Computed values

[optB86b-vdW] mullite-type BiMn2O5: volume = 12 Å³/atom; vs experimental value: volume 11.59 Å³/atom (diffraction)
[r2SCAN] hcp Sc (P63/mmc): bulk modulus = 57 GPa; vs experimental value: bulk modulus 56.6 GPa (CRC Handbook value)
[PET-OMATPES (a learned potential that was trained on r2SCAN), at its own relaxed structure and not DFT's] pyrite-type nickel disulphide: formation energy = -0.4 eV/atom; vs experimental value: formation enthalpy -131.38 kJ/mol (298 K)
[PBE+D3] VCo3 (P63/mmc, hexagonal): lattice constant a = 4.924 Å, lattice constant c = 12.004 Å; vs experimental value: a = 5.032, c = 12.27 Å (diffraction)
[rev-vdW-DF2] Fe3Al2Si3O12 (Ia-3d): volume = 10 Å³/atom; vs experimental value: volume 9.57 Å³/atom (293 K, diffraction)
[r2SCAN] cuprous azide (I41/a, tetragonal): formation energy = 0.6 eV/atom; vs experimental value: formation enthalpy 67.23 kcal/mol
[LDA] pyrochlore KOs2O6: net magnetic moment = 0.0 μB/atom
[r2SCAN+D3] B2 cobalt monoaluminide: spin moment of Co = 0.54 μB
[HSE06] half-Heusler titanium cobalt antimonide (F-43m, cubic): theoretical band gap = 1.4 eV
[PBE] thortveitite-type manganous pyrophosphate (C2/m, monoclinic): volume = 12 Å³/atom; vs experimental value: volume 11.45 Å³/atom (diffraction)
[rev-vdW-DF2] CrVO4-type indium orthovanadate: lattice constant a = 5.781 Å, lattice constant b = 8.540 Å, lattice constant c = 6.665 Å; vs experimental value: a = 5.765, b = 8.542, c = 6.592 Å (diffraction, on the paper's own axes)
[r2SCANh] jamesonite Pb4FeSb6S14: theoretical least direct gap = 1.86 eV
[B3LYP] potassium triniobate (Cmcm, orthorhombic), single point on the r2SCAN geometry: theoretical least direct gap = 4.59 eV
[B3LYP] CsLu7Se11 (Cmce, orthorhombic): theoretical band gap = 3.0 eV
[vdW-DF3-opt2] titanite-type CaSi2O5 (C2/c): isotropic shear modulus = 59.9 GPa, isotropic Young's modulus = 161 GPa, isotropic Poisson's ratio = 0.342, elastic constant C11 = 261 GPa, elastic constant C12 = 86.8 GPa, elastic constant C13 = 90.3 GPa
[BEEF-vdW] manganese germanium phosphide chalcopyrite: theoretical band gap = 0.8 eV
[HSE06] geikielite (magnesium metatitanate): isotropic shear modulus = 95.6 GPa, isotropic Young's modulus = 244 GPa, isotropic Poisson's ratio = 0.275, elastic constant C11 = 353 GPa, elastic constant C12 = 149 GPa, elastic constant C13 = 89.9 GPa
[PBE0] double perovskite Cs2NaFeCl6 (Fm-3m): theoretical least direct gap = 3.91 eV; vs experimental value: band gap 2.48 eV (cubic ordered double perovskite, single crystal, 90 K, optical absorption)
[RPBE] La3Se4 (I-43d): formation energy = -1.9 eV/atom; vs experimental value: formation enthalpy -1340 kJ/mol, or -1.984 eV/atom (298 K)
[vdW-DF3-opt2] CrF2 (P21/c): spin moment of Cr = 3.03 μB; vs experimental value: ordered moment 4 μB (distorted rutile, for Cr)
[r2SCAN] NaLuS2 (R-3m): cohesive energy = 4.92 eV per atom
[r2SCAN+D4] clinopyroxene LiCrGe2O6 (P21/c, monoclinic): formation energy = -2.1 eV/atom
[r2SCAN] Ba3Er2P4S16 (Pbcn, orthorhombic): volume = 25 Å³/atom; vs experimental value: volume 24.56 Å³/atom (293 K, diffraction)
[PET-OMat, harmonic, on a structure that the potential relaxed and DFT didn't] rock-salt lead sulphide: TO phonon at Γ = 43.1 cm⁻¹; vs experimental value: zone-centre TO phonon 8.2 meV, or 66.1 cm⁻¹ (far-infrared reflection)
[LDA] L21 Ni2MnGa: lattice constant a = 5.639 Å; vs experimental value: a = 5.82 Å (L2_1 Heusler, approximate, above martensitic transformation temperature, neutron diffraction)
[SCAN] rhombohedral antimony tritelluride: lattice constant a = 4.295 Å, lattice constant c = 31.827 Å; vs experimental value: a = 4.269, c = 30.465 Å (295 K, synchrotron powder diffraction)
[PBEsol] CsCl-type IrAl: formation energy = -0.9 eV/atom; vs experimental value: formation enthalpy -185 kJ/mol (give or take 0.018, by direct synthesis calorimetry)
[r2SCAN] LaIr3 (R-3m, rhombohedral): volume = 19 Å³/atom
[B3LYP] rock-salt caesium fluoride, single point on the r2SCAN geometry: theoretical band gap = 7.6 eV; vs experimental value: band gap 9.8 eV (NaCl structure)
[vdW-DF3-opt2] tetragonal lanthanum oxide chloride (P4/nmm, tetragonal): lattice constant a = 4.090 Å, lattice constant c = 6.887 Å; vs experimental value: a = 4.109, c = 6.865 Å (PbFCl type)
[r2SCAN+D4] beta1-trinickel silicide: formation energy = -0.5 eV/atom; vs experimental value: formation enthalpy -149 kJ/mol (298 K)
[r2SCAN+D4] α-GeTe (R3m): volume = 28 Å³/atom; vs experimental value: GeTe (Fm-3m): volume 27.27 Å³/atom (diffraction)